Computed values

- orthorhombic SrPrAl3O7 (space group Cmm2, no. 35), (111) surface: r²SCAN (remark: may be polar) surface energy 1.44 J m⁻²
- CsNi4Sb2 (space group R-3m): r²SCAN average Ni 2p3/2 screening shift -0.27 eV
- orthorhombic Mg(OH)F (space group Pnma, no. 62): r²SCAN density 2.79 g/cm³, energy relative to the most stable decomposition products -5 meV/atom, cohesive energy (E_coh) 4.56 eV per atom; vs experiment: Mg(OH)F (phase not stated): density = 2.743 g/cm³ (X-ray density, X-ray cell volume)
- hexagonal WFe2 (space group P63/mmc, no. 194): r²SCAN total magnetic moment per atom 1.73 μ_B/atom
- monoclinic Mg2Zn3Se5 (space group C2, no. 5), (101) surface: r²SCAN surface energy 0.47 J m⁻²
- cubic BaFeO3 (space group Pm-3m): r²SCAN width of the transparency window above the lowest plasmon 0.00 eV, width of the spectral range with hyperbolic behavior 0.00 eV, chroma C* 11, L* colour parameter 71, red–green coordinate a* -3, color coordinate b* -10
- CuAu-I-type MnPd: r²SCAN+DMFT at 600 K with a fixed double counting, paramagnetic, from the conductivity under 0.5 eV plasma energy from the DMFT conductivity integrated up to 0.5 eV 3.94 eV
- PtN2 (space group Pa-3): HSE06, with r²SCAN's spin-orbit correction calculated energy gap of the photodiode's absorbing layer 2.44 eV
- rhombohedral FeAlO3 (space group R-3, no. 148): Boltzmann equation in r²SCAN+U (remark: without scattering by spins) ratio of κ_ph along the most conductive direction to that along the least conductive (300 K, Boltzmann equation, r²SCAN+U) 1.03, lowest directional κ_L at 300 K (r2SCAN+U, phonon BTE) 16.46 W/(m·K), average lattice thermal conductivity at 300 K (r2SCAN+U) 16.63 W/(m·K)
- Li3Al2 (space group R-3m): r²SCAN total magnetic moment per atom 0.00 μ_B/atom
- triclinic K2Ca4Si8O21 (space group P-1, no. 2): r²SCAN total magnetic moment per atom 0.00 μ_B/atom
- orthorhombic NdGaO3: HSE average volume per atom 11.6 A^3/atom; vs experiment: volume = 11.44 Å³/atom (diffraction)